Computed values

Measurements on C (Fd-3m) find a smallest direct gap of 7.06 eV (extrapolated to 0 K, by spectroscopic ellipsometry, on type IIa diamond, or 7.14 eV by another analysis of the spectra). PBEsol predicts that a (111)-oriented surface of carbon (C) in #227 (4.1 Å film, hydrogen-capped) has a theoretical lowest direct bandgap of 3.050 eV.
PBE predicts that a (11-20)-oriented surface of HfMoN2 in #187 (4.5 Å film) has a density of states within about 0.2 eV of the Fermi energy of 0.582 states/eV per atom.
PBEsol predicts that a (100)-oriented surface of CoPd in #59 (5.3 Å film) has a surface energy γ of 2.14 J/m2.
HSEsol gives Sn3SiC4 in #215 a theoretical band gap of 2.37 eV.
PBE gives the (100) surface of Lu2Si3N4O3 in P-421m (7.6 Å film) a surface energy γ of 2.37 J/m2.
PBE gives a (100)-oriented surface of Ni3Fe in #139 (5.3 Å film) an average nearest-neighbor distance of 2.463 Å, a distance between the top and bottom atomic planes of the slab of 3.519 Å and a minimum nearest-neighbour distance of 2.457 Å.
Experiment gives bulk AlP (cubic, F-43m) a smallest direct gap of 3.6 eV (4.2 K, at Γ point). HSE06 predicts that a (10-10)-oriented surface of wurtzite aluminium phosphide in #186 (13.5 Å film) has a theoretical lowest direct bandgap of 2.690 eV.
PET-OMat-S (machine-learned potential) gives CsTl3Sn2Cl12 in #115 a V/N of 31.2 Å3/atom.